Zr2PbSrO6 in Pmm2, #25, at 7.5 GPa by MACE-MPA-0 (machine-learned potential) => volume 14.3 Å³ per atom
PbSi3C4 in P3m1, #156 by DFT-PBEsol => bulk modulus 181 GPa
AlSc5N6 in C2/m, #12 by PET-OMat-S (machine-learned potential) (remark: without LO-TO splitting) => highest zone-center phonon 681 cm⁻¹
Ti2NBr in P-6m2, #187, +2% biaxial strain in the (0001) plane, other dimensions held by DFT-PBE => lowest optical phonon at the zone centre (negative if imaginary) 132.6 cm⁻¹
Ge5SSe9 in P3m1 by DFT (LDA) (remark: doubtful: it includes the strain energy of another functional's geometry) => formation energy -0.16 eV per atom
Al2O3 in R-3, #148, +0.8% biaxial strain in the (0001) plane by PBE0@PBE => calculated band gap 8.12 eV; vs lab value: unstrained Al2O3 (R-3c): band gap = 9.6 eV (XPS valence edge plus core-level electron energy loss onset)
TiZr2GeO8 in Cm, #8, +2% biaxial strain in the (100) plane by DFT (LDA) => calculated smallest direct gap 3.502 eV
ZnK6S4 in P6_3mc, #186, +0.75% uniaxial strain along [11-20] by DFT-PBEsol => energy relative to the unstrained cell 0.143 meV/atom, uniaxial stress, positive in tension 0.253 GPa